Simulation summary

| Formula | Symmetry | Method | Remark | Result | observed |
|---|---|---|---|---|---|
| LaMnSiF | P4/nbm | DFT (r2SCAN) | - | V/N 18.2 Å³/atom | - |
| PbFCl-type HoSF | - | DFT (r2SCAN) | 4f moments left out | net magnetization 0.00 Bohr magnetons per atom | - |
| Mn2Co4BeSi | P4/mmm | DFT (r2SCAN) | - | density 7.63 g/cc; E_coh per atom 4.51 eV atom⁻¹; density of states at the Fermi level 0.41 per eV per atom | - |
| calcite-type iron borate | - | r2SCAN+U | - | lattice mismatch strain on Co(0001) (best symmetry-preserving match) 6.7 % | - |
| lithium fluoride | P63/mmc | DFT (r2SCAN) | - | density 2.70 g/cc; ΔE vs. competing phases 45 meV atom⁻¹; E_coh per atom 4.35 eV atom⁻¹ | LiF (Fm-3m): density = 2601 kg/m³, or 2.601 g/cm³ (298 K), cohesive energy = 4.42 eV per atom (atomization energy of the solid, per formula unit) |
| SrCa(OH)4 | I41/a | DFT (r2SCAN) | - | density 2.88 g/cc; ΔE vs. competing phases 115 meV atom⁻¹; E_coh per atom 4.34 eV atom⁻¹ | - |
| BaMgGeO4 | I-4 | DFT (r2SCAN) | - | static k value 8.9 | - |
| manganese silicon nitride | Pna21 | DFT (r2SCAN) | - | V/N 10.7 Å³/atom | volume = 10.83 Å³/atom (diffraction) |